DFT results

Task: estimate the HSE06@PBE result for Ba2Hf7O16 (space group R-3).
Answer: calculated VBM–CBM gap 5.85 eV

Task: estimate the TPSS result for GeZrO4 (space group P21/m, monoclinic) (uniaxial strain ε = -2% along [010]).
Answer: calculated VBM–CBM gap 3.74 eV

Task: estimate the RPBE result for ordered PbZr0.5Ti0.5O3 (space group Pmm2, orthorhombic) ((010) in-plane biaxial strain of +0.5%).
Answer: calculated VBM–CBM gap 2.34 eV

Task: estimate the DFT (PBEsol) result for a sheet of Hf3ZrSe7Te (+4.8% biaxial strain in its plane).
Answer: calculated VBM–CBM gap 0.47 eV

Task: estimate the GW (G₀W₀@PBE) result for 2H-tungsten diselenide (space group P63/mmc, hexagonal) (uniaxial strain ε = +2% along [11-20]).
Answer: calculated VBM–CBM gap 1.14 eV
Measurements on unstrained WSe2 (layer-type, P63/mmc) find a band gap of 1.2 eV.

Task: estimate the DFT (PBEsol) result for L12 Pt3Mn (space group Pm-3m) (spins ferromagnetic).
Answer: calculated VBM–CBM gap 0.00 eV

Q: What does DFT (PBE) give for an isolated sheet of zirconium tin selenide (ZrSnSe4) (in-plane ε_xx = ε_yy = +1.5%)?
A: The calculated VBM–CBM gap is 0.00 eV.

Q: What does DFT (LDA) give for ilmenite CdTiO3 (space group R-3)?
A: The calculated VBM–CBM gap is 2.94 eV.
In the lab, CdTiO3 (R-3) shows a band gap of 3.98 eV (film, 125.07 nm, UV-Vis transmission).

Q: What does HSE06@PBE give for sodium zinc bromide (Na2ZnBr4) (space group Pnma, orthorhombic)?
A: The calculated VBM–CBM gap is 5.02 eV.

Q: What does DFT (LDA) give for ordered WSe1.75Te0.25 (space group Cm, monoclinic) ((100) in-plane biaxial strain of +2.4%)?
A: The calculated VBM–CBM gap is 0.74 eV.

Task: estimate the DFT (PBEsol) result for cubic perovskite barium titanate.
Answer: calculated VBM–CBM gap 1.82 eV
Measurements on it find a band gap of 3.41 eV (thermal gap from high-temperature equilibrium conductivity (above 600 C), conductivity minimum vs PO2).

Task: estimate the DFT (PBE) result for ruthenium cobalt silicide (RuCo2Si6) (space group P-3m1, trigonal) (uniaxial strain ε = -1.5% along [0001]).
Answer: calculated VBM–CBM gap 0.00 eV